DFT results

trigonal ZnHgO₂ (space group P3m1) by HSE06 hybrid DFT -> calculated energy gap 0.4 eV
HfZr2CN2 (space group P3m1) by DFT (PBE) -> cell volume per atom 12 Å3/atom
Fe7Pd (space group Cmmm), -1% uniaxial strain along [100] by DFT-LDA -> density of states within about 0.2 eV of the Fermi energy 0.934 states/eV per atom, spin polarisation of the electronic states near the Fermi level 6.60 %, largest atomic spin magnetic moment 2.692 Bohr magnetons
orthorhombic TaSn₂ScO₆ (space group Pmm2), on the lattice of ScPb2TaO6 by DFT (PBE) -> conduction-band effective mass 0.35 m0
Na3As-type Rb3As (space group P63/mmc), +1% biaxial strain in the (0001) plane by MACE-MPA-0 (machine-learned potential) (remark: without LO-TO splitting) -> highest phonon wavenumber at q = 0 (without LO–TO splitting) 93 cm⁻¹
Au2SrSnO4 (space group P-3m1), +3.6% biaxial strain in the (10-10) plane, other dimensions held by DFT-LDA (remark: doubtful) -> energy relative to the unstrained structure 31.79 meV/atom
monoclinic Co₄GeSi₃ (space group P2₁) by PET-OMat-S (machine-learned potential) -> cell volume per atom 11 Å3/atom
monoclinic Mo₂W₂SeTe₇ (space group Pm), -1% uniaxial strain along [010] by rev-vdW-DF2 -> unit cell dimension a 6.082 Å, lattice parameter b 3.473 Å, c lattice constant 14.03 Å, calculated density 8.583 g/cm3, average nearest-neighbor distance 2.684 Å, minimum distance from Mo to its nearest neighbors 2.566 Å
GdY2N3 (space group P-3m1) by DFT (PBEsol) -> bulk elastic modulus 168 GPa
rhombohedral Zn₄Mg₃O₇ (space group R3m), R3m order with 43% unlike pairs by DFT (PBE) -> ΔEf -2.0 eV per atom
trigonal BiBr₃ (space group P-31m) by PBE+D3(BJ) -> cell volume per atom 35 Å3/atom [measured: BiBr3 (C2/m): volume 36.37 Å³/atom (diffraction)]
orthorhombic GaTlPAs (space group Pmm2), +1% uniaxial strain along [001] by PET-MAD-S 1.6 (machine-learned potential) -> cell volume per atom 25 Å3/atom